First-principles data

When KTlH2Cl4 (I422) is calculated with HSE06, the formation energy per atom is -1.1 eV atom⁻¹. When CuPd<sub>2</sub>In (Fm-3m) is calculated with HISS, the lowest zone-center optical phonon frequency (negative if imaginary) is 129.2 cm-1. When ordered Mg<sub>0.5</sub>Cd<sub>0.5</sub>O (I-42d) is calculated with PBEsol, the lowest zone-center optical phonon frequency (negative if imaginary) is 96.48 cm-1. When Ge2N2O (Cmc21) is measured, the volume is 13.68 Å³/atom (diffraction). When Ge<sub>2</sub>N<sub>2</sub>O (I4/mmm) is calculated with PET-OMAD-S (machine-learned potential), the average volume per atom is 13 Å³ per atom. When In<sub>5</sub>As<sub>2</sub>PSO<sub>2</sub> (Pmm2) is calculated with N12, the formation energy per atom is -0.5 eV atom⁻¹. When ordered PtZr<sub>0.5</sub>Ti<sub>0.5</sub>S<sub>2</sub>Se<sub>2</sub> (C2/m) is calculated with rVV10, the average volume per atom is 22 Å³ per atom. We ran r2SCAN+rVV10 on Fe<sub>5</sub>Ga (Cmmm) and found that its magnetization M is 2.2 μB/atom. We ran HISS on ordered CuIn<sub>0.5</sub>Ga<sub>0.5</sub>S<sub>2</sub> (I-4) (+5.4% [001]/[110] shear strain) and found that its theoretical energy band gap is 2.3 eV.